DFT results

With PET-MAD-S 1.6 (machine-learned potential), we obtain for α-NaVO3 (+2% (001) biaxial strain) a volume of 14.3 Å³ per atom. Experimentally, unstrained NaVO3 (Cc) has a volume of 13.74 Å³/atom (diffraction).
Calculations on Cd2SSe (space group R-3m) with PET-OMat-S (machine-learned potential) yield an energy relative to the P4/mmm structure of -7.66 meV/atom.
With HSE06@PBE, we obtain for AgSbS2 (space group R-3) a calculated smallest direct gap of 1.599 eV. When AgSbS2 (miargyrite, monoclinic, Cc) is measured, the band gap is 1.72 eV (powder, diffuse reflectance spectroscopy).
With PBEsol, we obtain for LaB12Sn (space group P4/mmm) a volume of 10.2 Å³ per atom.
Calculations on Ga3AlN4 (space group Pmc21) (+1.5% uniaxial strain along [100]) with PBE yield a lattice constant a of 3.243 Å, a lattice constant b of 11.01 Å, a lattice constant c of 5.181 Å, a density of 5.244 g/cm³, a mean distance to the nearest neighbour of 1.939 Å and a shortest distance from N to its first shell of neighbours of 1.900 Å.
Calculations on the Ni-In compound NiIn3 (space group P4/mmm) with PBE yield a volume of 21.5 Å³ per atom.
Calculations on Ag2SnSi (space group Pmn21) with PBEsol yield a density of states within about 0.2 eV of the Fermi level of 0.369 states/eV per atom.
Calculations on sodium tin vanadium oxide (Na2SnV3O8) (space group Cc) with PBE+U yield a volume of 12.1 Å³ per atom.
With revPBE+D3(BJ), we obtain for sodium bismuth selenide (NaBiSe2) (space group R-3m) a volume of 25.7 Å³ per atom.
With PBE, we obtain for Sr2MnFeO6 (space group P4/mmm) a density of states within about 0.2 eV of the Fermi level of 0.206 states/eV per atom, a spin polarisation near the Fermi level of 18.55 % and a largest spin moment on one atom of 2.830 μB.
Calculations on Hf2Zr2CN3 (space group R-3m) with PBEsol yield a density of states within about 0.2 eV of the Fermi level of 0.289 states/eV per atom.
Calculations on Zr4Al2CN (space group P-3m1) with PET-OMat-S (machine-learned potential) (remark: without LO-TO splitting) yield a highest zone-center phonon of 575 cm⁻¹.
With PBEsol, we obtain for CdMgPt4 (space group P-6) a volume of 15.6 Å³ per atom.
With r²SCAN, we obtain for Hf2ZrGeO8 (space group P2/m) (-1.5% biaxial strain parallel to (001), zero out-of-plane strain) a mean distance to the nearest neighbour of 1.980 Å, a shortest distance from Zr to its first shell of neighbours of 2.063 Å and a longest distance from Zr to its first shell of neighbours of 2.092 Å.
With r²SCAN, we obtain for the Ag-Au-Sn compound AgAu2Sn (space group Pmm2) (uniaxial strain ε = +3.6% along [010]) a mean transverse strain of -1.554 %.
Calculations on zirconium tin oxide (ZrSnO4) (space group Cmmm) with HSE06 yield a calculated band gap of 4.06 eV.
With MACE-MPA-0 (machine-learned potential), we obtain for Ge3Si5 (space group Cmm2) a lowest optical phonon at the zone centre (negative if imaginary) of 106.0 cm⁻¹.
With r²SCAN, we obtain for ruthenium boride (RuB2) (space group Pmmn) (+0.8% (001) biaxial strain) a longest distance from Ru to its first shell of neighbours of 2.271 Å and a strain normal to the (001) plane of -0.316 %.
With PBE, we obtain for cobalt nickel silicide (Co4NiSi10) (space group C2/m) (uniaxial strain ε = -1.6% along [001]) a density of states within about 0.4 eV of the Fermi level of 0.288 states/eV per atom, an energy relative to the unstrained cell of 1.441 meV/atom and a uniaxial stress, positive in tension of -2.336 GPa.
With PBE, we obtain for HfZrGe2O8 (space group Cmm2) a volume of 11.3 Å³ per atom.
Calculations on monoclinic HfO2 (space group P2_1/c) (uniaxial strain ε = +0.8% along [010]) with PBE yield a lattice constant a of 5.145 Å, a lattice constant b of 5.253 Å, a lattice constant c of 5.334 Å, a density of 9.834 g/cm³, a mean distance to the nearest neighbour of 2.092 Å and a shortest distance from Hf to its first shell of neighbours of 2.058 Å. Experimentally, HfO2 (P21/c) has a = 5.117, b = 5.175, c = 5.291 Å (on the paper's own axes). Experimentally, unstrained HfO2 (monoclinic, baddeleyite type, P21/c) has a density of 10.108 g/cm³ (298 K, X-ray density).
Calculations on Sn3S2Se (space group P-3m1) with PBEsol yield a bulk modulus of 59 GPa.
With PET-OMat-S (machine-learned potential), we obtain for SnSiGe2 (space group Pmm2) a volume of 20.8 Å³ per atom.
Calculations on rhombohedral KNbO3 with PBE yield a calculated band gap of 2.19 eV.
With PBE, we obtain for SnGeSi (space group Cm) (+0.8% biaxial strain in the (100) plane) a lattice constant a of 15.61 Å, a lattice constant b of 4.199 Å, a lattice constant c of 10.16 Å, a density of 4.556 g/cm³, a mean distance to the nearest neighbour of 2.524 Å and a shortest distance from Sn to its first shell of neighbours of 2.592 Å.
Calculations on the Co-Pt-Cu compound CoPt2Cu (space group I-4m2) with EAM (force field) (remark: without LO-TO splitting) yield a highest zone-center phonon of 234 cm⁻¹.
Calculations on MgSiO3 ilmenite (uniaxial strain ε = -2% along [0001]) with HSE06@PBE yield a calculated band gap of 8.07 eV. Experiment gives unstrained MgSiO3 (enstatite, Pbca) a band gap of 8.8 eV (300 K, normal-incidence specular reflectance).
With SevenNet-l3i5 (machine-learned potential), we obtain for lithium magnesium niobium oxide (Li2MgNb2O7) (space group I4/mmm) a volume of 12.1 Å³ per atom.
Calculations on molybdenum cobalt boride (Mo2Co21B6) (space group Fm-3m) with PBE yield a formation energy of -0.22 eV per atom.
Calculations on HfZrTi2W8 (space group P3m1) with PBE yield a lattice constant a of 5.383 Å, a lattice constant c of 8.613 Å, a density of 14.11 g/cm³, a mean distance to the nearest neighbour of 2.789 Å, a shortest distance from Hf to its first shell of neighbours of 3.130 Å and a longest distance from Hf to its first shell of neighbours of 3.290 Å.
With PBE+D3, we obtain for a two-dimensional crystal of Bi2STe2 a calculated smallest direct gap of 1.272 eV.
Calculations on AlBAs2 (space group Cm) with PBEsol yield a mean distance from the As site to its first shell of neighbours of 2.121 Å.